Calculated properties

| formula | space group | system | method | remark | result | expt. |
|---|---|---|---|---|---|---|
| 4H-carbon | - | - | HSE06 | - | calculated band gap 6.3 eV | C (phase not stated): band gap 5.48 eV (0 K, indirect) |
| Fe1 Pd3 | Pmmm | keeping the FeCo₃ lattice | LDA | - | density of states within about 0.2 eV of the Fermi energy 1.020 states/eV per atom; mean Fermi velocity ⟨vF⟩ 3.694 10⁵ m/s; spin polarization P close to the Fermi level 24.15 %; maximum local spin moment 2.210 μ_B | unstrained Fe1 Pd3 (AuCu3 type, Pm-3m): ordered moment 2.73 μB (for Fe, literature value, atomic order possibly incomplete) |
| Mn6BiO8 | Fm-3m | - | PBE+U | - | a 9.856 Å | - |
| Ir1 La2 Sn4 | Amm2 | - | WC | - | calculated band gap 0.0 eV | - |
| cubic strontium zirconium trioxide | Pm-3m | - | PET-OMat-S (machine-learned potential) | - | bulk modulus K 152 GPa | SrZrO3 (Pnma): bulk modulus 157 GPa (powder, quoted from McKnight et al. and Knight and Bull) |
| Mg2 Ni1 | I4/mcm | - | vdW-DF-C09 | doubtful: it includes the strain energy of another functional's geometry | enthalpy of formation -0.1 eV per atom | Mg2 Ni1 (P6222): formation enthalpy -51.9 kJ/mol |
| CaCu3Cr4O12 | Im-3 | - | PBE+U | - | a 7.379 Å | a = 7.265 Å (CaCu3Mn4O12 type) |
| Pd1 Pt1 Se3 Te1 | Pc | (001)-plane biaxial strain: +1% | rev-vdW-DF2 | - | a 7.564 Å; b 6.024 Å; c-axis lattice parameter 6.072 Å; volumetric mass density 7.995 g/cm3; average nearest-neighbour interatomic distance 2.491 Å; smallest first-neighbour distance of tellurium 2.590 Å | - |
| VOCl | Pmmn | +2.25% biaxial strain in the (001) plane, other dimensions held | r2SCAN+D3(BJ) | - | calculated band gap 0.3 eV | unstrained VOCl (orthorhombic layered oxyhalide (FeOCl type), Pmmn): band gap 2.0 eV (optical absorption) |
| Ga1 In1 N1 Sb1 | Pmm2 | - | PBE+D3(BJ) | - | enthalpy of formation 0.1 eV per atom | - |
| nickel monosilicide (NiSi) | Pmmn | under biaxial strain of +2.4% in the (100) plane, other dimensions fixed | PET-MAD-S 1.6 (machine-learned potential) | without LO-TO splitting | highest optical phonon frequency at Γ 379 cm⁻¹ | NiSi (Pnma): highest zone-centre phonon 398 cm⁻¹ (film, Raman scattering at room temperature) |
| 1T-tantalum disulphide | - | - | PBE+D3(BJ) | - | wavenumber of the lowest-lying optical phonon at the Brillouin zone centre (negative if imaginary) 226.5 cm⁻¹ | - |